1. ZrNiGa in #189: r2SCAN V/N 15.5 A^3/atom
2. NaNi2MnO6 in C2: r2SCAN V/N 11.6 A^3/atom
3. La₂SbI₂ in #164: vdW-DF3-opt2 V/N 38.5 A^3/atom
4. ordered MgPtSn₀.₅Si₀.₅ in #26: r2SCAN V/N 17.8 A^3/atom
5. Cu3AsS4 in Pmn21: r2SCAN V/N 18.1 A^3/atom [experiment: volume = 18.46 Å³/atom (diffraction)]
6. Ni₆SnTe₂ in #107: r2SCAN V/N 15.1 A^3/atom
7. Ba₂PdAu in #11: r2SCAN V/N 32.3 A^3/atom
8. LiGaTiS4 in I-4: r2SCAN V/N 22.7 A^3/atom